DFT results

When tetragonal ordered InAs0.875Sb0.125 in P-4m2, no. 115 is calculated with r2SCANh, the calculated max. energy gap near EF is 0.450 eV and the calculated energy separation between the highest filled and lowest empty states is 0.450 eV. When SnPtO4 in I41md is calculated with WC, the calculated max. energy gap near EF is 0.632 eV and the calculated energy separation between the highest filled and lowest empty states is 0.632 eV. We ran HSEsol on monoclinic Ga2Ag2S3Te in C2, no. 5 and found that its calculated max. energy gap near EF is 1.875 eV and its calculated energy separation between the highest filled and lowest empty states is 1.875 eV. We ran r2SCANh on trigonal Ga3InSe2S2 in P-3m1, no. 164 and found that its calculated max. energy gap near EF is 1.991 eV and its calculated energy separation between the highest filled and lowest empty states is 1.991 eV. When monoclinic Zr2La2GeO9 in C2/m, no. 12 is calculated with GW (G0W0 from r2SCAN), the calculated max. energy gap near EF is 6.031 eV and the calculated energy separation between the highest filled and lowest empty states is 6.031 eV. When Sc substituting for Ti in MgLu2TiO6 in P21/c (1 in 4) is calculated with HSEsol, the calculated max. energy gap near EF is 4.567 eV, the calculated energy separation between the highest filled and lowest empty states is 0.433 eV, the total spin magnetic moment of the cell is 1 μ_B and the largest local magnetic moment (spin contribution) is 0.266 μ_B. We ran LDA on P incorporated on the N sublattice (site 1 of 3) in a sheet of CuB2C8N8 (1 out of 8) (remark: doubtful) and found that its calculated max. energy gap near EF is 3.195 eV. When Cd incorporated on the Sn sublattice in ilmenite SnZnO3 (x_Cd = 7.14%) is calculated with PBEsol, the calculated max. energy gap near EF is 1.144 eV and the calculated energy separation between the highest filled and lowest empty states is 0.251 eV. Experimentally, undoped SnZnO3 (R-3) has an optical gap of 3.7 eV (at an unstated temperature, by optical absorption).